MnAs2S4 (space group C2/c) by r2SCAN+rVV10 → computed band gap 1.56 eV
As6La7Pt4 (space group R-3m) by r2SCAN meta-GGA (remark: the magnetic order is undecided) → largest atomic moment 0.13 μB, magnetisation 0.01 T, size of the spin polarisation at Fermi level 10 %, lead of parallel spins over the best other order 2 meV per magnetic atom
Co4MgSn (space group F-43m) by DFT (PBEsol) → volume 13.0 Å³/atom
NaAgBi2S4 (space group Cmc21) by HSE06 hybrid DFT → computed band gap 1.76 eV
NdC4SeI (space group P-3m1) by r2SCAN meta-GGA (remark: 4f moments left out) → net moment 0.00 μB/atom
beta-W-type InNb3 by r2SCAN meta-GGA → computed band gap 0.00 eV; vs experimental value: band gap = 0 eV (a metal, no gap)
IrKO8Pt3 (space group R-3m) by r2SCAN meta-GGA → bulk modulus 53 GPa
CsO2Tl (space group I-42d) by r2SCAN+rVV10 → computed band gap 1.00 eV
F5Na2Ni (space group C2/c) by r2SCAN+U → volume 12.2 Å³/atom
LiSc2SbO6 (space group P21/c) by r2SCAN meta-GGA → volume 11.1 Å³/atom
rhombohedral perovskite Br3CsGe by r2SCAN+rVV10 → bulk modulus 15 GPa
ThSbN (space group I4/mmm) by r2SCAN meta-GGA → computed band gap 0.00 eV